Calculations on beta-quartz SiO₂ (+1.6% [0001] uniaxial strain) with PET-OMat-S+D3(BJ) (machine-learned potential) yield a volume of 13.9 Å³ per atom. Experimentally, unstrained SiO2 (P6222) has a volume of 13.23 Å³/atom (diffraction).
Calculations on KSnBi [P6₃mc] with PET-MAD-S 1.6 (machine-learned potential) yield a volume of 38.5 Å³ per atom.
Calculations on ZrTaNb₆ [Amm2] with r2SCAN yield a bulk modulus of 162 GPa.
With HISS, we obtain for MgRh₄CoGa₂ [P4/mmm] (shear strain of +3.6% between the [001] and [110] directions) a net magnetic moment of 0.40 μB per atom.
With PET-OMat-S (machine-learned potential), we obtain for Lu2CoCuO6 [R-3] (remark: without LO-TO splitting) a highest zone-center phonon frequency of 572 cm⁻¹.
Calculations on C₁₀H₆Ga₂F₄N₄ [C2/m] (+1.5% [001] uniaxial strain) with HSE06+BSE yield a binding energy of the lowest direct exciton of 1.485 eV, an energy of the lowest bright exciton of 3.642 eV and a refractive index at 589 nm with excitons of 1.840.
Calculations on 4H-SnS₂ with DD-RSH-CAM yield a computed band gap of 2.36 eV. Measurements on SnS2 (P63mc) find a band gap of 2.22 eV (4-layer polytype, optical absorption).
With SCAN0, we obtain for He [Im-3m] (at a pressure of 2 GPa) a computed smallest direct gap of 23.56 eV.
With PBE+U, we obtain for Rb3MnFe2F9 [P4/mmm] a net magnetic moment of 0.33 μB per atom.
With HSE06, we obtain for Mg₃La₂LuN₃O₃ [C2/m] a formation energy of -1.96 eV per atom.
Calculations on In4Ga2Te3Se3 [P3m1] (at 2 GPa) with TASK yield a computed smallest direct gap of 1.245 eV.
Calculations on VWRu2Ni4Si10 [C2] with OFR2 yield a density of states within about 0.4 eV of the Fermi level of 0.296 states/eV per atom.